## BeHF (space group I212121)
MS1 results
volume per atom: 11 Å³/atom

## BeGeHgTe4 (space group I-4, tetragonal)
PET-MAD-S 1.6 (machine-learned potential) results
ΔH_f: -0.2 eV/atom

## Cu2InBTe2Se2 (space group P1)
DFT (PBEsol) results
computed energy band gap: 0.5 eV

## Ga5N2Sb3 (space group Imm2, orthorhombic)
r2SCAN meta-GGA results
min. optical phonon freq. at Γ (imag. as negative): -47.73 cm^-1

## CoFeS2 (space group P-4m2, tetragonal)
r2SCAN+rVV10 results
ΔH_f: -0.4 eV/atom

## ZrSi2 (space group Cmmm)
WC results
volume per atom: 17 Å³/atom
observed: ZrSi2 (Cmcm): volume = 16.71 Å³/atom (diffraction)

## As3Ba3In2P (space group C2, monoclinic), at 4 GPa
DFT (PBEsol) results
volume per atom: 28 Å³/atom

## ordered In0.2Ga0.8N (space group Imm2, orthorhombic)
PET-OMat-S (machine-learned potential) results
ΔH_f: -0.4 eV/atom

## w-InN
r2SCAN meta-GGA results
remark: doubtful: the gap is so narrow that the bands may be crossed or inverted
computed minimum direct band gap: 0.065 eV
observed: band gap = 0.7 eV (wurtzite, 298 K, approximate)

## In2GaAlP4 (space group P3m1), at 2 GPa
PBEsol+SOC results
computed minimum direct band gap: 0.733 eV

## ZnScGaSeS2Te (space group P1)
DFT (PBEsol) results
ΔH_f: -0.9 eV/atom

## Al3NP2 (space group P3m1, trigonal)
HSE06 hybrid DFT results
ΔH_f: -0.7 eV/atom